In experiments on unstrained CdS (P63mc), the bulk modulus is 62 GPa. When cadmium sulphide (CdS) in P6_3mc (same cell size and shape as CdSe) is calculated with PBEsol, the bulk modulus B0 is 33 GPa.

When tantalum phosphide (TaP) in P-6m2 (same cell size and shape as MoP) is calculated with PBEsol, the average distance from each atom to its closest neighbor is 2.438 Å and the average Ta-site bond length (6 nearest neighbors) is 2.438 Å.

When Hf5VC4 (hafnium vanadium carbide) in P-3m1 is calculated with PBEsol, the volume per atom is 14.1 Å3/atom.

We ran PBEsol on YHg in Pm-3m and found that its C44 is 39.73 GPa, its Voigt-Reuss-Hill Poisson ratio ν_VRH is 0.330, its polycrystalline P-wave velocity is 3.392 km/s, its isotropic aggregate VS is 1.708 km/s and its Debye characteristic temperature from elastic data is 196.0 K.

When PbSi2N4 in Pm (10 GPa) is calculated with HSE06@PBE, the calculated direct band gap is 1.838 eV.

When ordered Zr0.25Ti0.75Si in Pm (under biaxial strain of +2% in the (100) plane) is calculated with PBEsol, the unit cell dimension a is 8.225 Å, the cell parameter along the b axis is 3.736 Å, the length of lattice vector c is 8.481 Å, the density is 4.589 g/cc, the average distance from each atom to its closest neighbor is 2.521 Å and the shortest center-to-vertex distance in the Si coordination polyhedron is 2.415 Å.

We ran EAM (force field) on intermetallic Ag2CuAl2 in R3m and found that its lowest optical-branch frequency at the BZ center (negative for an imaginary mode) is 51.14 cm^-1.

When WSiC2 in P6_3mc (uniaxially strained by -1.5% along [0001]) is calculated with PBE, the mean transverse normal strain is 0.367 %.

We ran PBE on HfRhGe (hafnium rhodium germanide) in P-62m (uniaxially strained by -2% along [0001]) and found that its volume per atom is 16.6 Å3/atom.

We ran PET-OMat-S (machine-learned potential) on GeSc2Se2Te2 in I-4m2 (under biaxial strain of -1% in the (001) plane) and found that its volume per atom is 26.1 Å3/atom.

We ran PBE+D3(BJ) on MgCu2Se2 (magnesium copper selenide) in P-4m2 (uniaxially strained by +0.5% along [100]) and found that its volume per atom is 19.4 Å3/atom.

We ran PET-OMAD-S (machine-learned potential) on SrCaNCl in R3m (under biaxial strain of +1.2% in the (0001) plane) and found that its volume per atom is 20.7 Å3/atom.

When cubic perovskite LAO ([110] axis strained by +3%, remaining dimensions unchanged) is calculated with PBE+D3, the electron effective mass is 0.56 m₀.

In experiments on unstrained Zr6FeTe2 (P-62m), a = 7.757, c = 3.625 Å (powder XRD). We ran PBEsol on Zr6FeTe2 (zirconium iron telluride) in P-62m (uniaxially strained by +3% along [1-100]) and found that its unit cell dimension a is 7.893 Å, its length of lattice vector c is 3.532 Å, its density is 7.634 g/cc, its average distance from each atom to its closest neighbor is 2.780 Å, its shortest center-to-vertex distance in the Te coordination polyhedron is 2.938 Å and its distance from tellurium to the furthest atom in its first coordination sphere is 3.088 Å.

We ran LDA on NaBiF4 in R-3m and found that its enthalpy of formation is -2.71 eV per atom.

When AuCu3-type ThSn3 in Pm-3m (ε_biax = -3% in the (001) plane, all other strains zero) is calculated with PBEsol, the lowest optical-branch frequency at the BZ center (negative for an imaginary mode) is 84.97 cm^-1.

When Sr2HfGeO6 in Fm-3m is calculated with r2SCAN+D3(BJ)-ATM, the lowest optical-branch frequency at the BZ center (negative for an imaginary mode) is -82.59 cm^-1, the average high-frequency dielectric constant is 4.000, the directionally averaged long-wavelength refractive index is 2.000 and the optical birefringence (extraordinary minus ordinary) is 0.000.

We ran PBE on Cu2CdTiS4 (copper cadmium titanium sulfide) in I-42m (under biaxial strain of -2.25% in the (110) plane) and found that its lowest optical-branch frequency at the BZ center (negative for an imaginary mode) is 54.67 cm^-1.

We ran LDA on Sc2GaAl2Sb5 (scandium gallium aluminum antimonide) in Cm (Cm chemical order, 50% hetero-pairs) and found that its hole effective mass (harmonic mean over directions) is 0.392 m₀.

We ran PBEsol on CaMgCuO3 (calcium magnesium copper oxide) in Imm2 (8 GPa) and found that its D(E) averaged from about 0.2 eV below to about 0.2 eV above EF is 0.115 states/eV per atom.

When TaW2TiSe8 in Pmm2 is calculated with PBE+D3(BJ), the density is 8.300 g/cc, the average distance from each atom to its closest neighbor is 2.544 Å, the unit cell dimension a is 3.342 Å, the cell parameter along the b axis is 12.60 Å, the length of lattice vector c is 5.835 Å and the average Ti-site bond length (6 nearest neighbors) is 2.556 Å.

We ran GW (G0W0@PBEsol) on Y3AlN4 (yttrium aluminum nitride) in Pm and found that its calculated direct band gap is 2.479 eV.

When Zn4GeSiO8 in I-4 is calculated with PBEsol, the electron effective mass is 0.29 m₀.

When Sn2AsF in Pmn21 is calculated with rev-vdW-DF2, the volume per atom is 25.4 Å3/atom.